At the PET-OMAD-S (machine-learned potential) level, greenockite (cadmium(II) sulfide) (pressurized to 1.5 GPa) shows a compression modulus of 67 GPa. Experiment gives CdS (wurtzite, P63mc) at ambient pressure a bulk modulus of 62 GPa (298 K).
According to DFT (LDA), NiHfGe in F-43m has a compression modulus of 171 GPa.
At the SevenNet-l3i5 (machine-learned potential) level, NbTi2CN2 in I4mm shows a compression modulus of 265 GPa.
At the DFT (r2SCAN) level, NaCl-type lanthanum monotelluride shows a compression modulus of 58 GPa. Experimentally, it has a bulk modulus of 55 GPa.
At the MACE-MPA-0 (machine-learned potential) level, Cu2AgPt in I-4m2 shows a compression modulus of 137 GPa.
At the PET-OMAD-S (machine-learned potential) level, NbZr2CN2 in P3m1 shows a compression modulus of 247 GPa.
According to DFT-PBEsol, B1 strontium sulphide ((001)-plane biaxial strain: -0.75%) has a compression modulus of 56 GPa. In the lab, unstrained SrS (Fm-3m) shows a bulk modulus of 58 GPa (powder).
According to PET-OMAD-S (machine-learned potential), alpha-aluminium hydride has a compression modulus of 34 GPa. Experimentally, it has a bulk modulus of 47.9 GPa (298 K, DAC XRD compression).
At the DFT-PBEsol level, NaBiSe2 in R-3m shows a compression modulus of 38 GPa.
At the DFT-PBEsol level, cubic NiP2 in Pa-3 shows a compression modulus of 165 GPa.
According to DFT-PBEsol, ordered Ga0.5Al0.5Sb in P-4m2 ((001)-plane biaxial strain: +2.4%) has a compression modulus of 47 GPa.
According to DFT-PBEsol, indium(III) antimonide-I has a compression modulus of 43 GPa. When it is measured, the bulk modulus is 48.31 GPa.
According to PET-OMat-S (machine-learned potential), AlCuHf2 in P4/mmm (at the lattice parameters of Ti2CuAl) has a compression modulus of 208 GPa.
According to DFT-PBE, Zn2SrAs2 in P-3m1 (at the lattice parameters of SrZn2Sb2) has a compression modulus of 20 GPa.
At the DFT-PBEsol level, ordered Sc0.5Ga0.5N in R-3m shows a compression modulus of 219 GPa.
At the SevenNet-0 (machine-learned potential) level, NbHfN2 in P-6m2 shows a compression modulus of 288 GPa.
At the DFT-PBEsol level, WNb3 in Fm-3m shows a compression modulus of 215 GPa.
According to DFT-PBEsol, rock-salt CaS in Fm-3m has a compression modulus of 62 GPa. In experiments on it, the bulk modulus is 64 GPa.
According to DFT (r2SCAN), CuIr in P-6m2 has a compression modulus of 258 GPa.
According to DFT-PBEsol, Li3Sb (lithium antimonide) in Fm-3m has a compression modulus of 34 GPa.
According to PET-OMAD-S (machine-learned potential), CuAu-ordered GaSb0.5As0.5 has a compression modulus of 53 GPa.
At the DFT-PBEsol level, face-centered cubic zirconium shows a compression modulus of 97 GPa. When Zr (hexagonal, P63/mmc) is measured, the bulk modulus is 91 GPa.
According to PET-OMAD-S (machine-learned potential), VTaNbC2 in R3m has a compression modulus of 230 GPa.
According to DFT-PBEsol, zinc-blende ZnS in F-43m has a compression modulus of 79 GPa. As measured, it has a bulk modulus of 77.1 GPa (sphalerite, 298 K, adiabatic).